First-principles data

In the lab, C20H16Br2 (P-1) at ambient pressure shows a volume of 10.60 Å³/atom (133 K, diffraction). We ran PET-OMat-S+D3(BJ) (machine-learned potential) on C$_{20}$H$_{16}$Br$_{2}$ in P$\bar{1}$ (under 1.5 GPa pressure) and found that its volume is 9 Å³/atom.

When Ta$_{6}$C$_{3}$N in R3 is calculated with PET-MAD-S 1.6 (machine-learned potential), the volume is 13 Å³/atom.

We ran DFT-HSE06 on Rh$_{2}$ZnNiBi$_{8}$ in I4/mmm and found that its volume is 25 Å³/atom.

We ran r²SCAN+D3(BJ) on CH$_{4}$N$_{2}$O in Pnma (under 2 GPa pressure) and found that its volume is 7 Å³/atom.

When Mg$_{3}$Cd$_{3}$S$_{4}$Se$_{2}$ in P3m1 (biaxial ε$_{∥}$ = +1.5%, (0001) plane) is calculated with DFT-r2SCAN, the volume is 26 Å³/atom.

We ran rVV10 on C$_{11}$H$_{20}$N$_{2}$Se$_{3}$ in P1 and found that its volume is 10 Å³/atom.

When Cs$_{2}$K$_{2}$Zn$_{4}$Sb$_{3}$P in Cm (uniaxially strained by +2.4% along [001]) is calculated with DFT-r2SCAN, the volume is 32 Å³/atom.

When WMoC in Pca21 (-0.8% uniaxial strain along [001]) is calculated with DFT-r2SCAN, the volume is 12 Å³/atom.

Experiment gives unstrained Cs2TlCl5 (Pnma) a volume of 32.49 Å³/atom (diffraction). When Cs2TlCl5 in I4mm (+0.75% uniaxial strain along [110]) is calculated with DFT-PBEsol, the volume is 36 Å³/atom.

When Mo$_{2}$S$_{2}$SeTe in P3m1 (biaxial ε$_{∥}$ = -1%, (0001) plane) is calculated with rev-vdW-DF2, the volume is 20 Å³/atom.

When Pt5CdSi in P4/mmm is calculated with PET-OMat-S (machine-learned potential), the volume is 16 Å³/atom.

Experimentally, Sr3V2O8 (R-3m) has a volume of 14.10 Å³/atom (diffraction). We ran DFT-PBEsol on strontium orthovanadate (Sr$_{3}$V$_{2}$O$_{8}$) in R$\bar{3}$m and found that its volume is 14 Å³/atom.

When RuCo2Si4 in R-3m is calculated with SG4, the volume is 13 Å³/atom.

We ran DFT-HSE06 on TaPd3Rh5 in Imm2 and found that its volume is 14 Å³/atom.

In experiments on Cr2TeO6 (P42/mnm), the volume is 10.35 Å³/atom (diffraction). When Cr2TeO6 in P42/mnm (no spin) is calculated with DFT-r2SCAN, the volume is 10 Å³/atom.

When HgSe (F-43m) is measured, the volume is 28.15 Å³/atom (diffraction). We ran r²SCAN+D3(BJ)-ATM on wurtzite mercury(II) selenide in P6$_{3}$mc and found that its volume is 29 Å³/atom.

When InAlNSb in Pmc2$_{1}$ is calculated with DFT-r2SCAN, the volume is 20 Å³/atom.

When Ti$_{2}$Rh in I4/mmm (uniaxially strained by -1.5% along [001]) is calculated with MS-PBEl, the volume is 15 Å³/atom.

We ran DFT-r2SCAN on V$_{3}$Cr$_{3}$Sb$_{2}$ in R32 (remark: doubtful: a missing or small moment may come from starting with too little spin, or none) and found that its volume is 14 Å³/atom.

We ran WC on In2Ga2Al3Sb7 in R3m and found that its volume is 31 Å³/atom.

We ran DFT-r2SCAN on IrNi3Ge2Si2 in Pm (-2.4% uniaxial strain along [001]) and found that its volume is 13 Å³/atom.

We ran MACE-MPA-0 (machine-learned potential) on Ta$_{7}$Pd$_{6}$ in R$\bar{3}$m and found that its volume is 17 Å³/atom.

We ran DFT-PBEsol on Ga$_{5}$NP$_{2}$As$_{2}$ in R3m and found that its volume is 19 Å³/atom.

In experiments on Zn3As2 (Pn-3m), the volume is 19.61 Å³/atom (diffraction). When trizinc diarsenide (Zn$_{3}$As$_{2}$) in P$\bar{3}$m1 is calculated with DFT (LDA), the volume is 17 Å³/atom.

When TaCoNiAl in F$\bar{4}$3m is calculated with MS2 (remark: doubtful: a missing or small moment may come from starting with too little spin, or none), the volume is 13 Å³/atom.

We ran DFT-r2SCAN on Sn$_{7}$Te in Fm$\bar{3}$m and found that its volume is 28 Å³/atom.

When PdFe$_{5}$B$_{2}$ in Immm is calculated with MACE-MPA-0 (machine-learned potential), the volume is 11 Å³/atom.

As measured, unstrained LuVO4 (I41/amd) has a volume of 12.80 Å³/atom (298 K, diffraction). We ran DFT-HSE06 on zircon-type LuVO4 in I41/amd (-3% biaxial strain in the (001) plane) and found that its volume is 12 Å³/atom.

When Sn$_{2}$HfGe$_{3}$Se$_{12}$ in P1 is calculated with DFT-PBEsol, the volume is 28 Å³/atom.

When Ir$_{2}$CoPdSi$_{2}$ in P3m1 (biaxial ε$_{∥}$ = -1%, (0001) plane) is calculated with SOGGA, the volume is 13 Å³/atom.

When titanium triselenide (TiSe$_{3}$) in Cmcm (biaxial ε$_{∥}$ = +2.4%, (010) plane) is calculated with r²SCAN+D3(BJ), the volume is 23 Å³/atom.

Experimentally, RbMnC3N3 (P21/c) has a volume of 17.48 Å³/atom (293 K, diffraction). When RbMnC$_{3}$N$_{3}$ in Fm$\bar{3}$m is calculated with DFT-PBEsol, the volume is 15 Å³/atom.